Simulation summary

HfTa3V4 (Cmmm) by r²SCAN → mean atomic volume 16.2 Å^3/atom
Cu3IrY2 (R-3m, No. 166) by PET-OMat-S (machine-learned potential) → mean atomic volume 17.0 Å^3/atom
ScBiO3 (R3c, No. 161) by GGA-PBEsol → mean atomic volume 13.5 Å^3/atom; vs experiment: ScBiO3 (C2): volume 13.73 Å³/atom (diffraction)
HfSn2S4Se2 (Cm) by HSE06+D3 → mean atomic volume 24.6 Å^3/atom
Ni7W (P-6m2, No. 187), uniaxially strained by +1.5% along [1-100] by EAM (force field) → mean atomic volume 11.5 Å^3/atom
C7F5N (Pc) by HSE06+D3 → mean atomic volume 13.3 Å^3/atom; vs experiment: C7F5N (Cmce): volume 12.83 Å³/atom (diffraction)
ordered inverse spinel TiZn2O4 by SevenNet-l3i5 (machine-learned potential) → mean atomic volume 11.2 Å^3/atom; vs experiment: volume 10.81 Å³/atom (diffraction)
Au3AgPt2Cr2 (Fmmm, No. 69) by BEEF-vdW → mean atomic volume 17.0 Å^3/atom
SnZnAgNaS4 (I-4, No. 82) by r²SCAN → mean atomic volume 23.7 Å^3/atom
AlMn4Ti (F-43m, No. 216), (111) in-plane biaxial strain of -1.5% by rSCAN → mean atomic volume 11.8 Å^3/atom
Pt2Nb3 (I4/mmm, No. 139) by PET-MAD-S 1.6 (machine-learned potential) → mean atomic volume 17.2 Å^3/atom
RhSrNaF6 (P312, No. 149), (0001) in-plane biaxial strain of +0.8% by HSE → mean atomic volume 15.4 Å^3/atom
InCuTe2 (R3m, No. 160) by GGA-PBEsol → mean atomic volume 29.5 Å^3/atom; vs experiment: InCuTe2 (I-42d): volume 29.33 Å³/atom (diffraction)
AgZrSi2 (P4/nmm, No. 129) by GGA-PBEsol → mean atomic volume 16.5 Å^3/atom
Ru2SrO6 (P-31m, No. 162) by N12 → mean atomic volume 13.5 Å^3/atom
TlCs2Br3 (Immm, No. 71) by GGA-PBEsol → mean atomic volume 42.5 Å^3/atom
Co7Fe (P-6m2, No. 187) by HSE (remark: doubtful: the cell isn't fully relaxed) → mean atomic volume 11.7 Å^3/atom
C2H5Cl (P21/c, No. 14) by rVV10 → mean atomic volume 10.0 Å^3/atom; vs experiment: volume 10.85 Å³/atom (100 K, diffraction)
C8Br8O2Te2 (P-1) by rVV10 → mean atomic volume 23.0 Å^3/atom
Mg3Cd3S2Se4 (P3m1, No. 156), uniaxially strained by -2% along [11-20] by PET-OMAD-S (machine-learned potential) → mean atomic volume 25.8 Å^3/atom
Au4Pd3La2 (Fmmm, No. 69), (100) in-plane biaxial strain of -3% by PET-OMat-S (machine-learned potential) → mean atomic volume 19.7 Å^3/atom
Cu2Ag2Pd3 (C2/m, No. 12) by LDA → mean atomic volume 13.8 Å^3/atom
MgPb3S4 (P4/mmm, No. 123), (001) in-plane biaxial strain of +2% by r²SCAN → mean atomic volume 25.7 Å^3/atom
α-CF4 (C2/c, No. 15), at 2 gigapascals by LDA → mean atomic volume 10.0 Å^3/atom; vs experiment: CF4 (C2/c) at ambient pressure: volume 13.32 Å³/atom (diffraction)